Simulation summary

orthorhombic bismuth selenide (space group Pnma) | GFN1-xTB (tight binding) (remark: doubtful: it relaxed to a cell whose proportions differ from the given one's by over 8%) | cell volume per atom: 25.2 Å3/atom [observed: volume = 28.11 Å³/atom (diffraction)]
Sc3RhCo2Ge3 (space group Amm2) | SevenNet-l3i5 (machine-learned potential) | B_0: 133 GPa
Sc2CoAl4Ge2 (space group I4/mmm), -3.6% biaxial strain in the (100) plane | AM05 | DOS near E_F (about ±0.2 eV): 0.283 states/eV per atom
Hf2Cu6C (space group Fm-3m) | PET-OMat-S (machine-learned potential) | formation enthalpy: 0.29 eV/atom
Ba2HfOS3 (space group Immm), -1% biaxial strain in the (001) plane | vdW-DF-cx | cell volume per atom: 23.4 Å3/atom
Hf2Co6B (space group Fm-3m), +0.75% biaxial strain in the (001) plane | GGA-PBEsol | cell volume per atom: 11.5 Å3/atom
Pb4Se3Te (space group R3m) | GW (G0W0@r²SCAN) | computed VBM–CBM gap: 1.15 eV
SnGeO4 (space group Cmmm), +2.4% biaxial strain in the (100) plane, other dimensions held | GGA-PBEsol | electron effective mass: 0.15 m_0
Cu2PbSeTe2 (space group Cmc21) | SevenNet-0 (machine-learned potential) | cell volume per atom: 29.0 Å3/atom
FePt4Zn (space group P4/mmm) | AM05 | DOS near E_F (about ±0.2 eV): 0.595 states/eV per atom | spin polarization around the Fermi energy: -18.67 % | largest on-site spin moment: 2.920 μ_B
Ge2Sn2STe3 (space group P4/mmm) | r²SCAN | cell volume per atom: 27.7 Å3/atom
Pb2TiO3F2 (space group P4/nmm) | GGA-PBEsol (remark: doubtful: two programs disagree under PBEsol) | m_h* (harmonic average over directions): 1.466 m_0
Ba2LaTaO6 (space group P21/c), +4.5% shear strain between [001] and [010] | GGA-PBEsol | ΔE vs. the undeformed cell: 3.418 meV atom⁻¹ | shear stress σ_s: 1.577 GPa
MgRuCuZn (space group Pmmm) | r²SCAN | lattice parameter a: 3.389 Å | lattice constant b: 3.986 Å | cell parameter along the c axis: 4.060 Å | density: 7.700 g/cm³ | average nearest-neighbor distance ⟨d_NN⟩: 2.616 Å | minimum first-shell distance around Zn: 2.616 Å
GdH3 (space group P63/mmc), -2% biaxial strain in the (0001) plane | GGA-PBEsol | out-of-plane strain ε_⊥ for the (0001) orientation: 0.450 %
V3Ru2 (space group P4/mmm), +2% biaxial strain in the (110) plane | GGA-PBEsol | DOS near E_F (about ±0.2 eV): 1.191 states/eV per atom | avg. in-plane stress (+ = tension): 7.279 GPa
Ag10Au2In3Ga (space group Pmmm) | r²SCAN (remark: doubtful) | DOS near E_F (about ±0.4 eV): 0.343 states/eV per atom
RbYO2 (space group R-3m), +3.38% shear strain between [11-20] and [1-100] | GGA-PBEsol | average nearest-neighbor distance ⟨d_NN⟩: 2.426 Å | minimum first-shell distance around O: 2.279 Å | longest O–neighbour distance in the first coordination sphere: 2.321 Å
NbZrAl4 (space group F-43m) | GGA-PBEsol | DOS near E_F (about ±0.2 eV): 0.395 states/eV per atom
Ca2Zn7Al (space group P-4m2) | SevenNet-0 (machine-learned potential) | lowest optical phonon frequency at Γ (imaginary shown as negative): 51.64 cm-1
NbRu2Zn (space group Fm-3m) | r²SCAN | DOS near E_F (about ±0.2 eV): 0.819 states/eV per atom | average v_F: 3.770 10⁵ m/s
HfZrMn4 (space group F-43m), spins up-up-down-down | v2-sregTM (remark: doubtful) | largest on-site spin moment: 1.310 μ_B
Co2NiPd (space group P4/nmm) | PBEsol+SOC | DOS near E_F (about ±0.2 eV): 1.104 states/eV per atom | largest on-site spin moment: 1.805 μ_B | maximum absolute local orbital moment: 0.089 μ_B
Nb3W4Mo (space group I4/mmm), at 10 GPa | r²SCAN | computed VBM–CBM gap: 0.00 eV